Q: What does r²SCAN give for La2Cd14Zn3 (R-3m)?
A: The net magnetic moment is 0.00 μB per atom.

Task: estimate the r²SCAN result for CuScSeS (P3m1).
Answer: calculated band gap 0.95 eV

Q: What does HSE06 with spin-orbit coupling give for the lead indium niobium oxide Pb2InNbO6 (Imm2)?
A: The excess of the least direct gap over the band gap by HSE06 with spin-orbit coupling is 0.23 eV and the narrowing of HSE06's band gap by spin-orbit coupling is 0.22 eV.

Task: estimate the r2SCAN+U result for ε-Fe2O3.
Answer: volume 10.7 Å³ per atom
In experiments on Fe2O3 (Pna21), the volume is 10.56 Å³/atom (diffraction).

Q: What does GGA-PBE give for the calcium lanthanum silicide CaLa2Si (Pnma)?
A: The net magnetic moment is 0.00 μB per atom.

Task: estimate the HSE result for calcite (CaCO3).
Answer: volume 12.4 Å³ per atom
When it is measured, the volume is 12.14 Å³/atom (diffraction).

Q: What does r²SCAN give for intermetallic TiVRe2 (Fm-3m)?
A: The density is 13.66 g/cm³, the energy above competing phases is 11 meV/atom, the cohesive energy is 6.56 eV/atom and the states at Fermi level is 0.50 per eV per atom.

Q: What does HSE give for the silver copper zirconium sulfide AgCuZrS3 (Pmma)?
A: The volume is 20.1 Å³ per atom.

Q: What does PBEsol with the coupling to phonons give for Pd2SbI2 (R3m)?
A: The Sommerfeld coefficient γ is 6.91 mJ/(mol K²).

Q: What does GGA-PBEsol give for the scandium rhodium oxide Sc2RhO2 (I4/mmm)?
A: The volume is 13.9 Å³ per atom.

Task: estimate the r2SCAN+rVV10 result for the beryllium gallium fluoride BeGaF5 (C2/c).
Answer: static dielectric constant 4.4

Task: estimate the r²SCAN result for the magnesium osmium silicide MgOs2Si2 (I4/mmm).
Answer: volume 15.9 Å³ per atom